{"formula": "tetragonal AgCRuY2", "sg": "P4/mmm", "xc": "r2SCAN", "volume per atom [Å³/atom]": 19}
{"formula": "triclinic As2Se4Sr", "sg": "P1", "xc": "AM05", "remark": "doubtful: it includes the strain energy of another functional's geometry", "formation energy [eV atom⁻¹]": -0.6}
{"formula": "AgCuHgSiSe4", "sg": "I-4", "xc": "BEEF-vdW", "formation energy [eV atom⁻¹]": -0.2}
{"formula": "cubic Laves phase Ir2La", "case": "at the lattice parameters of NdIr2", "xc": "MACE-MPA-0 (machine-learned potential)", "lowest zone-center optical phonon frequency (negative if imaginary) [cm^-1]": 77.08}
{"formula": "monoclinic Hg3I3P", "sg": "Pm", "xc": "mTASK", "directional harmonic mean hole mass ⟨1/mh*⟩⁻¹ [m₀]": 0.340}
{"formula": "cubic AlH6NaSr", "sg": "F-43m", "case": "under +3% shear between [001] and [110]", "xc": "r2SCANh", "calculated minimum vertical band gap [eV]": 3.803, "strain-induced change in total energy [meV per atom]": 0.841, "shear stress σs [GPa]": 0.802}
{"formula": "monoclinic Ag2K2Se4Zr", "sg": "C2/m", "xc": "PBEsol", "formation energy [eV atom⁻¹]": -0.9}
{"formula": "monoclinic BaMnOS", "sg": "P21/m", "case": "+2% equibiaxial strain in (010), other strain components zero", "xc": "PET-OMat-S (machine-learned potential)", "ω_max(Γ) of the simulation cell [cm^-1]": 586.0, "strain-induced change in total energy [meV per atom]": 6.995, "mean in-plane stress σ∥ (positive = tensile) [GPa]": 2.458}
{"formula": "triclinic BaSiTe3", "sg": "P-1", "xc": "MACE-MPA-0 (machine-learned potential)", "Voigt–Reuss–Hill shear modulus [GPa]": 5.57, "E_VRH [GPa]": 14.99, "Hill-averaged Poisson ratio": 0.345, "polycrystalline longitudinal sound velocity [km s⁻¹]": 2.199, "polycrystalline shear wave velocity [km s⁻¹]": 1.071, "θD from the mean sound velocity [K]": 107.0}
{"formula": "tetragonal YNbO4", "sg": "I41/a", "case": "+2.4% biaxial strain in the (001) plane", "xc": "PBE0", "calculated minimum vertical band gap [eV]": 6.265, "lab value": "unstrained YNbO4 (C2/c): band gap = 4.1 eV (powder, absorption edge and luminescence excitation)"}
{"formula": "rhombohedral Al3As4Ga2P", "sg": "R3m", "xc": "GFN1-xTB (tight binding)", "volume per atom [Å³/atom]": 22}
{"formula": "TiNbVBi", "sg": "I4/mmm", "case": "-1% biaxial strain in the (100) plane", "xc": "r2SCAN", "volume per atom [Å³/atom]": 18}